Simulation summary

Compound; Space group; System; lab value; Method; Remark; Result
SrOs₂O₆; P3̄1m, No. 162; -; -; DFT-PBEsol; doubtful: differences from other cells or methods may come from unequal k-meshes, smearings or other settings; lowest optical phonon frequency at Γ (imaginary shown as negative) 103.1 cm⁻¹
Co₂GaGe; Fm3̄m, No. 225; (001) plane strained biaxially by +4.5%; -; WC; -; magnetic moment per atom 0.29 μ_B/atom
hafnium silicate; F4̄3m, No. 216; -; HfSiO4 (I41/amd): volume = 10.73 Å³/atom (diffraction); SevenNet-l3i5 (machine-learned potential); -; mean atomic volume 23.4 Å3/atom
GeSiC2; P-6m2; +1% uniaxial strain along [1-100]; -; GFN1-xTB (tight binding); doubtful: it relaxed to a cell whose proportions differ from the given one's by over 8%; "energy relative to the unstrained structure 1.723 meV/atom; σ_uniaxial (tensile > 0) 3.033 GPa"